First-principles data

According to r2SCAN, the orthorhombic MgHf3N (110) surface (space group Cmcm) (12.5 Å thick) has a work function of 3.27 eV. At the PET-OMAD-S (machine-learned potential) level, tetragonal MgRh4Ge6 (space group I-42m) shows a bulk modulus B of 140 GPa. At the SCAN+rVV10 level, tetragonal Ta2Pt9Ag (space group P4/mmm) shows an electronic DOS in a window of about ±0.4 eV centered on the Fermi energy of 0.418 states/eV per atom. At the r2SCAN level, the (010) surface of Ta2Mo2C3 (space group C2/m) (6.2 Å film) shows an electronic DOS in a window of about ±0.2 eV centered on the Fermi energy of 0.602 states/eV per atom. According to r2SCAN, As substituting for Te (site 1 of 2) in Cd5Se3Te2 (space group Cm) (1 in 6) (remark: doubtful: the moment doesn't fit the electron count, so bands are partly filled on this k-mesh) has a net spin magnetization integrated over the cell of 0.555 Bohr magnetons and a maximum local spin moment of 0.100 Bohr magnetons. According to HSE06, Ga substituting for Hg (site 3 of 4) in CdHg2Te3 (space group P3m1) (1 in 12) (remark: doubtful) has a substitution energy of 0.36 eV. According to PBEsol+DMFT, tetragonal Ca2RhAgN (space group P4/mmm) has a largest screened d-shell local moment in the paramagnetic phase of 0.050 Bohr magnetons and a maximum equal-time d-shell moment of 1.154 Bohr magnetons. According to rVV10, Ga substituting for Sn in SnPt4Se10 (space group P-3m1) (1 in 4) has an electronic DOS in a window of about ±0.4 eV centered on the Fermi energy of 0.237 states/eV per atom. At the PBEsol+SOC level, cubic Mn2O3 shows a maximum local spin moment of 3.754 Bohr magnetons and a magnitude of the largest atomic orbital magnetic moment of 0.016 Bohr magnetons. Experiment gives Mn2O3 (Pbca) an ordered moment of 4.2 μB (for Mn, 2 K, neutron powder diffraction). According to v2-sregTM, an Ir atom occupying an Os lattice site (IrOs) in hexagonal UOs3B2 (space group P6/mmm) (doped with 16.7% iridium) has an electronic DOS in a window of about ±0.4 eV centered on the Fermi energy of 0.652 states/eV per atom, a DOS spin polarization near EF of 32.15 %, a net spin magnetization integrated over the cell of 2.565 Bohr magnetons and a maximum local spin moment of 1.599 Bohr magnetons. At the HSE06 level, a (010) film of MgCoGa2 (about 7 Å thick (on the ordered crystal's own axes), with In for the outermost Ga) shows a calculated band gap of 0.00 eV. According to PBEsol, a neutral B self-interstitial (B_i) in rhombohedral CaB2NbO6 (space group R-3) (simulation box of 40 atoms) has an electronic DOS in a window of about ±0.4 eV centered on the Fermi energy of 0.375 states/eV per atom. At the PBEsol level, tetragonal NdTeCl (space group P4/nmm) shows a volume per atom of 26.1 Å3/atom. According to BEEF-vdW, the tetragonal BaIrRhSi2 (100) surface (space group I-4m2) (4.1 Å thick) (remark: doubtful: it includes the strain energy of another functional's geometry) has a γ_surf of 1.35 J m-2. According to AM05, neutral antisite Si on the Ge sublattice (SiGe) (site 5 of 5) in monoclinic Ge3Si (space group C2) (Ge-rich limit, 24-atom supercell) (remark: doubtful: it includes the strain energy of another functional's geometry) has a formation energy of -0.46 eV. At the SevenNet-0 (machine-learned potential) level, V2Pd3Au3 (space group Fmmm) (remark: doubtful: the cell and its end members may not have kept one structure) shows a mixing energy relative to VPd3 and VAu3 in the Pm-3m structure of -25.03 meV per atom.